First-principles data

K2Cd4MnO4(ClO4)(OH)8 [P-1] was studied in HSE06 hybrid DFT, where its computed energy band gap equals 1.6 eV.

Within r2SCAN meta-GGA, zinc zirconate (ZnZrO3) [Pca21] is found to have a volumetric mass density of 5.90 g/cc, an energy above the convex hull of competing phases of 26 meV per atom and an atomization energy per atom of 6.01 eV/atom.

Within AFQMC on cohesion (with the RPA's size correction), stannite Cu2HgSiTe4 is found to have a cohesive energy from auxiliary-field quantum Monte Carlo of 2.93 eV/atom and a relative correlation contribution to the cohesive energy of 58 %.

Within r2SCAN meta-GGA, CaSiO3 [P21/m] is found to have a V/N of 12 A^3/atom. In experiments on CaSiO3 (P-1), the volume is 12.56 Å³/atom (diffraction).

Gd2 Ni2 O5 [P-1] was studied in r2SCAN+U (remark: the magnetic order is undecided), where its total magnetic moment per atom equals 0.3 μB per atom.

C1 O6 Pt1 Sn1 [P21] was studied in r2SCAN+rVV10, where its computed energy band gap equals 1.4 eV.

Within r2SCAN+rVV10, PtSiSb2 [Pmn21] is found to have an enthalpy of formation of -0.4 eV/atom.

HfMnZn2 [Fm-3m] was studied in r2SCAN meta-GGA, where its V/N equals 16 A^3/atom.

Within DFT (PBEsol), the (01-12) facet of Be1 Mn3 Nb2 [R-3m] (nonmagnetic calculation) is found to have an E_surf of 3.2 J/m2.

Within r2SCAN+U, LaTiO3 [R-3c] is found to have a computed minimum vertical gap between the valence and conduction bands of 1.57 eV. When LaTiO3 (orthorhombic perovskite, Pnma) is measured, the band gap is 0.2 eV (Mott gap).

Fe3 K1 Mo2 O11 [P321] was studied in r2SCAN+U, where its maximum local magnetic moment equals 3.81 μB, its saturation magnetic polarisation Js equals 0.00 T and its lowest energy among non-FM spin configurations, referenced to FM equals -203 meV per magnetic atom.

Li3 Nd3 Sb4 [R3m] (nonmagnetic calculation) was studied in r2SCAN+rVV10, where its enthalpy of formation equals -1.0 eV/atom.